Simulation summary

Q: What does PET-MAD-S 1.6 (machine-learned potential) give for MgBi₂SnO₆ [Cm, No. 8] (at p = 5 GPa)?
A: The V/N is 13 A^3/atom.

Measurements on unstrained WS2 (R3m) find a volume of 17.74 Å³/atom (diffraction).
Q: What does r2SCAN+D3(BJ) give for rhombohedral tungsten disulfide ((0001) plane strained biaxially by -2.25%)?
A: The V/N is 17 A^3/atom.

Task: estimate the DFT (LDA) result for AgScF₄ [P4/mmm, No. 123] (at p = 16 GPa).
Answer: V/N 14 A^3/atom

Q: What does DFT-PBE give for Ge₃Si₅C₄ [Pm, No. 6] ((100) plane strained biaxially by -0.8%)?
A: The V/N is 14 A^3/atom.

Measurements on LiBiO2 (Ibam) find a volume of 14.51 Å³/atom (diffraction).
Task: estimate the SevenNet-l3i5 (machine-learned potential) result for LiBiO₂ [P6₃/mmc, No. 194].
Answer: V/N 18 A^3/atom

Task: estimate the PET-OMat-S (machine-learned potential) result for K₃RbSeTe₄ [Imm2, No. 44] ((001) plane strained biaxially by -0.5%).
Answer: V/N 44 A^3/atom

Q: What does MACE-MPA-0+D3(BJ) (machine-learned potential) give for In₈PAs₇ [I4̄2m, No. 121]?
A: The V/N is 28 A^3/atom.

Q: What does DFT-r2SCAN give for Fe₃RhN [Pm3̄m, No. 221] ((111) plane strained biaxially by -0.8%) (remark: doubtful)?
A: The V/N is 11 A^3/atom.

Q: What does PET-OMAD-S (machine-learned potential) give for PdPtGeSi [Pm, No. 6] ((001) plane strained biaxially by -2%)?
A: The V/N is 15 A^3/atom.

Q: What does DFT-PBE give for Mg₃Al₂N₄ [C2/c, No. 15]?
A: The V/N is 11 A^3/atom.

Q: What does DFT-PBEsol give for GeSi₆C [Pm, No. 6] (uniaxial [010] strain of +0.8%)?
A: The V/N is 18 A^3/atom.

Q: What does SevenNet-0 (machine-learned potential) give for Pb₄Nb₂O₉ [P3̄m1, No. 164] (at p = 4 GPa)?
A: The V/N is 16 A^3/atom.

Task: estimate the DFT-PBEsol result for MgCoO₂ [P4/mmm, No. 123].
Answer: V/N 10 A^3/atom

Q: What does GFN1-xTB (tight binding) give for In₂GaAlN₄ [I4̄, No. 82] ((001) plane strained biaxially by +3%)?
A: The V/N is 15 A^3/atom.

Q: What does DFT-PBEsol give for WMoN₂ [P3̄m1, No. 164] (remark: doubtful: the cells may differ in a second way, such as a distortion that only some of them made, so their differences needn't come from the stated change)?
A: The V/N is 10 A^3/atom.

Q: What does DFT-PBE give for Co₂NiSi₆ [I4/mmm, No. 139] (uniaxial [110] strain of +2%)?
A: The V/N is 13 A^3/atom.

Task: estimate the DFT-PBEsol result for HfTiGe2Si2 [F222].
Answer: V/N 16 A^3/atom

Task: estimate the CHGNet 0.3.0+D3(BJ) (machine-learned potential) result for Al₃NPAs [P3m1, No. 156] ((0001) plane strained biaxially by -2.4%) (remark: doubtful: it relaxed to a cell whose proportions differ from the given one's by over 8%).
Answer: V/N 16 A^3/atom

Task: estimate the PET-OMat-S (machine-learned potential) result for Ru₂CoNiSi₈ [Cm, No. 8] (uniaxial [010] strain of +2%).
Answer: V/N 14 A^3/atom

Q: What does rigid-ion Morse (force field) give for Ruddlesden-Popper Sr2SnO4 [I4/mmm] (+1% biaxial strain in the (100) plane)?
A: The V/N is 15 A^3/atom.

Task: estimate the CHGNet 0.3.0 (machine-learned potential) result for CdZnHg₂Te₄ [P4̄2m, No. 111] (uniaxial [001] strain of +1%).
Answer: V/N 35 A^3/atom

Q: What does DFT-PBE give for Ni2InAl [P4/mmm]?
A: The V/N is 14 A^3/atom.

Q: What does GFN1-xTB (tight binding) give for Sn₂GeSi [Pmm2, No. 25] ((001) plane strained biaxially by +1.5%)?
A: The V/N is 28 A^3/atom.

Q: What does DFT-r2SCAN give for Pb6S5Se [C2/m] (+1.5% biaxial strain in the (001) plane)?
A: The V/N is 28 A^3/atom.

Q: What does vdW-DF2 give for GeSiO₄ [Cmmm, No. 65] ((001) plane strained biaxially by +1.6%)?
A: The V/N is 10 A^3/atom.

Q: What does MACE-MPA-0 (machine-learned potential) give for InScMn₂O₆ [P3̄m1, No. 164]?
A: The V/N is 12 A^3/atom.

Measurements on ScP (Fm-3m) find a volume of 18.74 Å³/atom (diffraction).
Q: What does MACE-MPA-0 (machine-learned potential) give for scandium phosphide [P6₃/mmc, No. 194]?
A: The V/N is 23 A^3/atom.

When K2CdSe2O6 (R-3m) is measured, the volume is 16.14 Å³/atom (298 K, diffraction).
Q: What does DFT-PBEsol give for K₂CdSe₂O₆ [R3̄m, No. 166]?
A: The V/N is 16 A^3/atom.

Task: estimate the DFT-PBEsol result for B₃NPAs [P3m1, No. 156].
Answer: V/N 10 A^3/atom

When unstrained Sc2Si2O7 (C2/m) is measured, the volume is 11.47 Å³/atom (diffraction).
Q: What does rigid-ion Morse (force field) give for thortveitite (scandium disilicate) [C2/m, No. 12] ((001) plane strained biaxially by +2%)?
A: The V/N is 12 A^3/atom.

Experimentally, unstrained NaH (Fm-3m) has a volume of 14.53 Å³/atom (diffraction).
Q: What does DFT-PBE give for NaH [Fm-3m] (+1% biaxial strain in the (001) plane)?
A: The V/N is 14 A^3/atom.

Q: What does DFT-PBE give for Hf₂Mo₃N₅ [I4/mmm, No. 139]?
A: The V/N is 11 A^3/atom.